Compound & Space group & Case & Method & Result & lab value \\
\hline
Ni$_{3}$InGeSi & P$\bar{6}$m2 & - & r2SCAN & compression modulus 153 GPa & - \\
LiMg$_{6}$B$_{2}$ & P$\bar{6}$m2 & spin-orbit: if heavy & isotropic Eliashberg theory in r2SCAN & r2SCAN superconducting transition temperature from isotropic Eliashberg theory including any spin-orbit correction 0.1 K & - \\
La$_{2}$NiTiO$_{6}$ & P2$_{1}$/m & - & r2SCAN+U & theoretical E$_{g}$^dir 2.93 eV; theoretical energy gap including spin-orbit interaction 2.87 eV & - \\
Sb$_{2}$Se$_{2}$S & R3m & - & r2SCAN+rVV10 & theoretical VBM–CBM gap 0.5 eV & Sb2Se2S (alloy, Pnma): band gap 1.25 eV (nanostructure, optical absorption) \\
Y4InN3 & P63/mmc & spin-orbit: if heavy & r2SCAN with the coupling to phonons & electronic heat capacity coefficient calculated with r2SCAN, after any correction for spin-orbit interaction 5.90 mJ/(mol K²) & - \\
Li2SrO & P4/nmm & (001) surface & r2SCAN & surface energy σ 0.5 J/m² & - \\
Rh2As & Fm-3m & - & r2SCAN & formation energy from the elements -0.5 eV atom⁻¹ & - \\
Hg$_{2}$Ge$_{2}$O$_{7}$ & Fd$\bar{3}$m & - & r2SCAN+rVV10 & volume 11 A^3/atom & - \\